compound & space group & case & observed & method & remark & result \\
\hline
NbMnRuIr & F-43m & - & - & SevenNet-l3i5 (machine-learned potential) & - & GH 34.41 GPa; Hill-averaged Young's modulus 98.54 GPa; C11 243.2 GPa; C12 240.5 GPa; C44 108.2 GPa; Poisson's ratio (Voigt–Reuss–Hill average) 0.432 \\
Ca3Pd4Sn2 & C2/m & - & - & GAM & doubtful & DOS within ~0.4 eV of EF 0.497 states/eV per atom \\
ZrFeNiSi2 & I-4m2 & (100) face, 7.4 Å slab & - & r2SCAN meta-GGA & - & DOS within ~0.2 eV of EF 0.836 states/eV per atom \\
RhAlCl6 & - & Pt_Rh in a sheet, 1/4 substitution & - & r2SCAN meta-GGA & - & lattice parameter a 6.011 Å; vertical height h between the lowest and highest atoms 3.030 Å; doped-site bond distance d_avg, averaged over the 6 nearest neighbours 2.427 Å; per-atom area change ΔA/A0 0.938 % \\
HfTiGe2O8 & Cm & neutral Ti_Ge (site 2 of 2), 36-atom supercell & - & HSE06 hybrid DFT & - & average outward displacement of the defect's nearest neighbors 0.045 Å; largest atomic shift in the host crystal 0.119 Å \\
stibnite (Sb2S3) & - & Re_Sb (5-fold site), 1/16 substitution & - & vdW-DF & - & total magnetic moment per cell 2 μB; maximum site-projected spin moment 1.219 μB \\
La3Bi2Te & P-3m1 & (11-20) surface, 9.2 Å film & - & MS0 & - & work function 3.2 eV \\
Y2HfIr3 & P4/mmm & Ag_Ir (12-fold site), 1/27 substitution & - & HSE06 hybrid DFT & doubtful & DOS within ~0.4 eV of EF 0.291 states/eV per atom \\
baddeleyite TiO2 & - & (010) face, 4.9 Å slab & TiO2 (phase not stated): ionisation energy 7.3 eV & HSE06 hybrid DFT & - & valence band maximum below the vacuum level 7.7 eV \\
rutile SnO2 & P4_2/mnm & (101) face, 5.3 Å slab & SnO2 (P42/mnm): ionisation energy 7.9 eV (valence band maximum relative to vacuum) & DFT (PBEsol) & - & valence band maximum below the vacuum level 7.4 eV \\
MnPt2Zn8 & Immm & (010) face, 7.0 Å slab & - & r2SCAN meta-GGA & not the ground state & DOS within ~0.2 eV of EF 0.338 states/eV per atom; near-EF spin polarization -6.05 %; maximum site-projected spin moment 4.107 μB \\
Ca3SbBr3 & Pm-3m & Si_Sb, 1/4 substitution & - & r2SCAN meta-GGA & - & lattice parameter a 6.067 Å; doped-site bond distance d_avg, averaged over the 6 nearest neighbours 2.958 Å; relative change in volume per atom -1.693 % \\
CaLaYAg & P4mm & (110) surface, 12.8 Å film & - & DFT (PBEsol) & - & work function 3.0 eV \\
LiFeCl4 & I-4 & (100) surface, 8.4 Å film & - & HSE06 hybrid DFT & - & magnetic moment 0.8 μB/atom \\
TiTa6Nb2 & P-3m1 & (10-10) face, 8.0 Å slab & - & r2SCAN meta-GGA & - & mean nearest-neighbour (NN) spacing 2.675 Å; z_max − z_min of the slab's atomic positions 6.481 Å; shortest interatomic distance 2.566 Å \\
Ag7AuGe2Sb & Cm & - & - & DFT (PBEsol) & - & aggregate shear-wave velocity VS 1.355 km s⁻¹; θD^el 175.9 K \\
ordered Cd0.5Hg0.5S & Pmc2_1 & Te_S (site 2 of 2), 1/16 substitution & - & HSE06 hybrid DFT & - & computed largest eigenvalue gap in the neighborhood of the Fermi level 1.190 eV; computed electronic gap between occupied and empty levels 1.190 eV \\
HfRuRhIn & F-43m & neutral Ru-on-Hf antisite, 32-atom cell, from the pure elements & - & r2SCAN meta-GGA & - & formation energy E_f 4.0 eV \\
ordered Mg0.5Cd0.5O & Pmmn & - & - & HSE06 hybrid DFT & - & lattice parameter a 3.122 Å; unit cell dimension b 4.496 Å; c-axis length 6.405 Å; calculated density 6.232 g/cm³; mean nearest-neighbour (NN) spacing 2.146 Å; shortest interatomic distance 2.087 Å \\
Nb4Ru5Zn & P4/mmm & neutral Nb_Ru (next to 8 Nb and 6 Ru), 40-atom supercell & - & DFT (PBEsol) & doubtful: the cell isn't fully relaxed & DOS within ~0.4 eV of EF 0.826 states/eV per atom \\
hexagonal LaH3O3 & P6_3/m & (0001) face, 7.6 Å slab & - & r2SCAN+D3(BJ)+SOC & - & valence band maximum below the vacuum level 5.8 eV \\
MgGa2Se4 & P-42m & - & MgGa2Se4 (defect chalcopyrite-like, tetragonal, I-4): band gap 2.96 eV (powder, 300 K, UV-Vis-NIR diffuse reflectance) & WC & - & computed band gap 1.1 eV \\
WVO4 & Pmn2_1 & - & - & DFT (PBEsol) & doubtful; without LO-TO splitting & top zone-centre optical mode 704 cm^-1 \\
ordered Sn0.5Si0.5O2 & Cmmm & (010) face, 12.9 Å slab & - & PBEsol+D3(BJ) & - & valence band maximum below the vacuum level 7.3 eV \\
InGa2N2As & P3m1 & neutral V_Ga (next to 4 As), supercell size: 48 atoms, reference: pure elements & - & rMS-RPBEl & doubtful: it includes the strain energy of another functional's geometry & formation energy E_f -0.5 eV \\
Ga5Al3P2As6 & Pm & neutral Ga_P (next to 2 Al and 2 Ga), supercell size: 32 atoms, reference: pure elements & - & HSE06 hybrid DFT & doubtful: it includes the strain energy of another functional's geometry & formation energy E_f 3.2 eV \\
Cd2InVAs4 & I-4 & - & - & r2SCAN meta-GGA & - & DOS within ~0.4 eV of EF 0.207 states/eV per atom \\
Ga6Al2AsSb7 & P3m1 & neutral V_Ga (site 2 of 6), 48-atom supercell & - & r2SCAN meta-GGA & - & average outward displacement of the defect's nearest neighbors -0.294 Å; largest atomic shift in the host crystal 0.321 Å \\
Pb3Sn2S3Se2 & I4mm & (110) surface, 8.9 Å film & - & GAM & doubtful: it includes the strain energy of another functional's geometry & specific surface energy 0.2 J/m² \\
Cu2CdSiS4 & Pmn21 & Sb substituting for Cd, 1 in 4 & - & HSE06 hybrid DFT & - & substitution energy 2.8 eV \\
MgGa2SnN4 & Pm & neutral V_Ga (site 2 of 2), 32-atom supercell & - & HSE06 hybrid DFT & - & computed largest eigenvalue gap in the neighborhood of the Fermi level 1.654 eV; computed electronic gap between occupied and empty levels 1.654 eV; total magnetic moment per cell 3 μB; maximum site-projected spin moment 0.706 μB \\
Sr3OsO6 & P-1 & neutral Sr vacancy (5-fold site), 30-atom cell, from the pure elements & - & r2SCAN meta-GGA & doubtful: the cell, or its vacuum, may be too small for this result & formation energy E_f 5.0 eV \\